Calculated properties

Formula  Symmetry  Functional  Compression modulus [GPa]  measured
benitoite (BaTiSi3O9)  -  vdW-DF2  107  bulk modulus 117.9 GPa (benitoite, low-pressure hexagonal, single crystal, single-crystal X-ray diffraction compression)
Ti2CS  P63/mmc  PET-MAD, Reuss's bound at 300 K, on a structure that the potential relaxed and DFT didn't  147  bulk modulus 191 GPa (powder, synchrotron X-ray diffraction in a diamond anvil cell to 47 GPa)